intermetallic NiPtBi3 (P21/m) by v2-sregTM => mean density of states in a window of roughly ±0.2 eV centred on EF 0.512 states/eV per atom
Mg5ZnSTe5 (P3m1) by DFT-r2SCAN => computed direct band gap 2.058 eV
VPt3 (Pm-3m), +3% biaxial strain in the (001) plane by DFT-PBEsol => magnetic moment 0.32 μB/atom; vs measured: unstrained VPt3 (Cu3Au type, Pm-3m): saturation moment per atom = 0.0253 μB (atomically ordered)
CaCuO2 (P4/mmm) by r2SCAN-L => formation energy from the elements -1.97 eV atom⁻¹
intermetallic TaTiCo3Al3 (Pmm2) by DFT-PBEsol => theoretical density 7.550 g/cm^3, average nearest-neighbour interatomic distance 2.503 angstrom, cell parameter a 2.865 angstrom, b 4.168 angstrom, cell length c 8.962 angstrom, avg. NN distance at the Ti site (12 neighbors) 2.727 angstrom
MoW3S6Se2 (P3m1) by DFT-r2SCAN => computed band gap Eg 0.45 eV
HgAg2SiOTe3 (Cm) by DFT-PBEsol => formation energy from the elements -0.31 eV atom⁻¹
La4SbP2Se (P2/m) by DFT-r2SCAN => cell parameter a 7.562 angstrom, b 4.372 angstrom, cell length c 7.645 angstrom, theoretical density 5.695 g/cm^3, average nearest-neighbour interatomic distance 3.057 angstrom, angle between the a and c axes of the conventional cell 109.3 degrees
1T-NiLi2O2, spiral order, spins rotating in 120° steps by DFT-PBEsol => maximum local spin moment 1.507 Bohr magnetons, magnetic energy difference E − E(FM start) 39.78 meV per Ni atom
intermetallic Co3RhNi2 (P3m1) by DFT-r2SCAN (remark: doubtful: it includes the strain energy of another functional's geometry) => formation energy from the elements 0.05 eV atom⁻¹
thallium silver hydride (Tl3AgH4) (Imm2) by HLE16 => computed direct band gap 2.056 eV
intermetallic NbCo2 (P63/mmc) by PBEsol+DMFT => computed band gap Eg 0.00 eV; vs measured: NbCo2 (MgCu2 type, Fd-3m): band gap = 0 eV (a metal, no gap)
Zr5BSn3 (P63/mcm) by BEEF-vdW => mean density of states in a window of roughly ±0.4 eV centred on EF 0.605 states/eV per atom
HfVS2Se2 (C2/m) by r2SCAN+rVV10 => formation energy from the elements -1.31 eV atom⁻¹
TlSbSe2 (R-3m) by PET-OMat-S (machine-learned potential) => c44 24.25 GPa, polycrystalline Poisson's ratio ν (Hill average) 0.285, aggregate compressional wave velocity VP 2.955 km s⁻¹, polycrystalline shear wave velocity 1.619 km s⁻¹, elastic-constant Debye temperature TD 174.2 K
copper germanium selenide (Cmc21), -1.5% biaxial strain parallel to (010) by DFT-HSE06 => computed band gap Eg 1.00 eV; vs measured: unstrained Cu2GeSe3 (Imm2): band gap = 0.78 eV